{"formula": "orthorhombic In2Ga2P3As", "sg": "Cmm2", "xc": "HSE06@PBE", "calculated VBM–CBM gap [eV]": 1.09}
{"formula": "tetragonal ordered Cd0.25Hg0.75Se", "sg": "P-42m", "case": "v_Cd^0, under -0.5% of biaxial strain in the (001) plane, 32-atom cell", "xc": "GGA-PBEsol", "mean radial shift ⟨Δr⟩ of the defect's first neighbours (negative if inward) [Å]": -0.273, "greatest distance moved by any host atom [Å]": 0.273}
{"formula": "trigonal TaInSe2", "sg": "P3m1", "case": "v_In^0, 36-atom cell", "xc": "GGA-PBE", "density of states within about 0.4 eV of the Fermi energy [states/eV per atom]": 0.433}
{"formula": "orthorhombic In2GaPAs2", "sg": "Imm2", "case": "(010) slab, 6.2 Å film", "xc": "MACE-MPA-0 (machine-learned potential)", "surface energy γ [J m⁻²]": 0.53}
{"formula": "trigonal MoSnSi", "sg": "P3_212", "case": "(0001) slab, 9.3 Å film", "xc": "GGA-PBEsol", "⟨dNN⟩ [Å]": 2.557, "film thickness measured between the outermost atomic centers [Å]": 7.663, "shortest interatomic contact [Å]": 2.450}
{"formula": "monoclinic HfSi3O8", "sg": "C2/m", "case": "N_O (site 2 of 3), 6.25% N", "xc": "WC", "calculated widest band gap in the vicinity of the Fermi level [eV]": 2.491, "calculated HOMO-LUMO gap [eV]": 0.643}
{"formula": "WC-type chromium monocarbide", "case": "(11-20) slab, 6.7 Å film", "xc": "MACE-MPA-0 (machine-learned potential)", "surface energy γ [J m⁻²]": 2.88}
{"formula": "tetragonal NbTe4 (niobium tetratelluride)", "sg": "P4/mcc", "case": "(110) slab, 13.8 Å film", "xc": "GGA-PBE", "remark": "doubtful: it includes the strain energy of another functional's geometry", "surface energy γ [J m⁻²]": 0.25}
{"formula": "In3NAs2", "sg": "P3m1", "case": "(11-20) surface, 4.0 Å film", "xc": "GGA-PBEsol", "EA [eV]": 3.84}
{"formula": "Janus PtSSe", "xc": "DFT-LDA", "cell volume per atom [Å3/atom]": 17.9}
{"formula": "rhombohedral BiSbS3", "sg": "R3m", "case": "two-dimensional (2D) nanosheet, 2 layers", "xc": "PBE+D3(BJ)", "cleavage energy Ecl [J m⁻²]": 0.35}
{"formula": "SbVTe3Se", "case": "sheet", "xc": "GGA-PBE", "remark": "doubtful: it includes the strain energy of another functional's geometry", "alloy formation energy referenced to the corresponding SbVSe4 and SbVTe4 sheets [meV/atom]": -3.200}
{"formula": "α-TiO", "sg": "C2/m", "case": "(100) surface, 5.3 Å film", "xc": "GGA-PBEsol", "density of states within about 0.2 eV of the Fermi energy [states/eV per atom]": 0.635}
{"formula": "rhombohedral SnBiSbSe4", "sg": "R3m", "xc": "rVV10", "lattice constant a [Å]": 4.216, "c-axis lattice parameter [Å]": 39.44, "ρ [g/cc]": 6.279, "⟨dNN⟩ [Å]": 2.946, "average layer-to-layer distance [Å]": 13.15}
{"formula": "InGa5N6", "sg": "P1", "case": "neutral Ga vacancy (site 4 of 5), 24-atom cell", "xc": "r²SCAN", "calculated widest band gap in the vicinity of the Fermi level [eV]": 0.258, "calculated HOMO-LUMO gap [eV]": 0.258}
{"formula": "SrHF", "sg": "I-4m2", "case": "Se substituting for F, under +0.75% of biaxial strain in the (001) plane, 1 in 8", "xc": "GGA-PBEsol", "lattice constant a [Å]": 4.112, "c-axis lattice parameter [Å]": 6.024, "average distance from the impurity site to the 4 nearest atoms [Å]": 2.757, "per-atom volume change ΔV/V0 [%]": 5.161}
{"formula": "orthorhombic Ni2Cu3", "sg": "Immm", "case": "(001) slab, 12.7 Å film", "xc": "GGA-PBE", "surface energy γ [J m⁻²]": 2.29}
{"formula": "hexagonal Pt3Pd3Si2Ge", "sg": "P-6", "xc": "PET-OMat-S (machine-learned potential)", "incompressibility [GPa]": 182}
{"formula": "trigonal Hf4Se4Te3S", "sg": "P3m1", "case": "two-dimensional (2D) nanosheet, 1 layer", "xc": "r²SCAN", "remark": "doubtful", "ionization potential [eV]": 5.07}
{"formula": "MgZnTe2", "sg": "R3m", "case": "(11-20) surface, 8.8 Å film", "xc": "GGA-PBEsol", "EA [eV]": 3.46}
{"formula": "hexagonal WVS4", "sg": "P-6m2", "case": "neutral vanadium self-interstitial, 24-atom cell", "xc": "r2SCAN+D3(BJ)", "remark": "doubtful", "spin polarization near the Fermi level [%]": 3.28, "total spin moment ms of the cell [Bohr magnetons]": 2.911, "maximum atom-resolved spin moment [Bohr magnetons]": 2.188}
{"formula": "rhombohedral Mg3CdZn4O8", "sg": "R-3m", "xc": "GGA-PBEsol", "ρ [g/cc]": 5.917, "⟨dNN⟩ [Å]": 2.128, "lattice constant a [Å]": 6.128, "c-axis lattice parameter [Å]": 14.88, "mean separation ⟨d⟩ between magnesium and its 6 closest neighbors [Å]": 2.143, "mean separation ⟨d⟩ between cadmium and its 6 closest neighbors [Å]": 2.241}
{"formula": "molybdite (molybdic oxide)", "xc": "rev-vdW-DF2", "formation energy from the elements [eV per atom]": -2.08, "observed": "formation enthalpy -745 kJ/mol (orthorhombic, 298 K)"}
{"formula": "rhombohedral GaTaC2", "sg": "R3m", "case": "(11-20) slab, 5.2 Å film", "xc": "PBE0@PBE", "calculated VBM–CBM gap [eV]": 1.43}
{"formula": "Hf4Ti4C5", "sg": "C2/m", "xc": "GGA-PBEsol", "formation energy from the elements [eV per atom]": -0.80}
{"formula": "Li9Al4", "sg": "C2/m", "case": "(001) surface, 5.2 Å film", "xc": "GGA-PBEsol", "calculated VBM–CBM gap [eV]": 0.00}
{"formula": "orthorhombic TaNbRu5Co", "sg": "Immm", "case": "Zr_Nb, 1 in 4", "xc": "GGA-PBE", "lattice constant a [Å]": 5.477, "lattice parameter b [Å]": 5.476, "c-axis lattice parameter [Å]": 7.720, "average distance from the impurity site to the 12 nearest atoms [Å]": 2.780, "per-atom volume change ΔV/V0 [%]": 0.658}
{"formula": "hexagonal HfMoN2", "sg": "P-6m2", "case": "(11-20) slab, 5.5 Å film", "xc": "DFT-LDA", "density of states within about 0.2 eV of the Fermi energy [states/eV per atom]": 0.259}
{"formula": "monoclinic Ca2Ti2MnO8", "sg": "C2/m", "case": "(110) slab, 10.4 Å film", "xc": "GGA-PBEsol", "maximum atom-resolved spin moment [Bohr magnetons]": 2.347}
{"formula": "Cu3Ni5", "sg": "I4/mmm", "case": "Mn substituting for Cu (next to 4 Cu and 8 Ni), 8.33% Mn", "xc": "GGA-PBE", "total spin moment ms of the cell [Bohr magnetons]": 11.41, "maximum atom-resolved spin moment [Bohr magnetons]": 3.297}
{"formula": "hexagonal LiAg", "sg": "P6_3/mmc", "case": "(10-10) slab, 7.6 Å film", "xc": "GGA-PBE", "⟨dNN⟩ [Å]": 2.729, "film thickness measured between the outermost atomic centers [Å]": 7.112, "shortest interatomic contact [Å]": 2.662}
{"formula": "Zr2Ag", "sg": "I4/mmm", "xc": "EAM (force field)", "remark": "doubtful: it relaxed to a cell whose proportions differ from the given one's by over 8%", "cell volume per atom [Å3/atom]": 21.4, "observed": "volume 21.08 Å³/atom (diffraction)"}